Calculated properties

r²SCAN+SOC gives LiPd2Sn (Fm-3m) a density of states within about 0.4 eV of the Fermi level of 0.398 states/eV per atom. PBE gives HfTaSi4 (F222) a density of states within about 0.4 eV of the Fermi level of 0.248 states/eV per atom. PBEsol gives substitutional Fe on the Al site in Li3Al2 (R-3m) (in-plane biaxial strain of +1%, (0001) orientation (pseudocubic {111}), 1-in-14 substitution) a density of states within about 0.4 eV of the Fermi level of 0.311 states/eV per atom, a spin polarisation near the Fermi level of -21.65 %, a net spin moment of the cell of 2.425 μB and a largest spin moment on one atom of 2.244 μB. PBEsol predicts that cubic CoZrF6 (Fm-3m) has a density of states within about 0.4 eV of the Fermi level of 0.510 states/eV per atom, a spin polarisation near the Fermi level of -100 % and a largest spin moment on one atom of 2.562 μB. rVV10 gives a sheet of WMo3Se2Te6 a density of states within about 0.4 eV of the Fermi level of 0.309 states/eV per atom. PBEsol predicts that dichromium tritelluride (R-3) has a density of states within about 0.4 eV of the Fermi level of 0.373 states/eV per atom, a spin polarisation near the Fermi level of 74.94 % and a largest spin moment on one atom of 3.152 μB. When Cr2Te3 (trigonal, Cr-deficient NiAs-type, P-31c) is measured, the ordered moment is 2.6 μB (for Cr, neutron diffraction). r2SCAN predicts that Ba (Im-3m) has a density of states within about 0.4 eV of the Fermi level of 1.413 states/eV per atom, a shear modulus (Hill average) of 6.06 GPa, a Young's modulus (Hill average) of 14.70 GPa, an elastic constant C11 of 12.91 GPa, an elastic constant C12 of 6.37 GPa and an elastic constant C44 of 9.14 GPa. Experimentally, Ba (Im-3m) has a shear modulus of 4.86 GPa (A2, 298 K), a Young's modulus of 12.8 GPa (bcc, 300 K, annealed), a C11 of 12.6 GPa (single crystal), a C12 of 8 GPa (single crystal) and a C44 of 9.5 GPa (single crystal). r2SCAN predicts that C substituting for N (site 2 of 4) in TiMo7N8 (P3m1) (1 in 16) has a density of states within about 0.4 eV of the Fermi level of 0.431 states/eV per atom.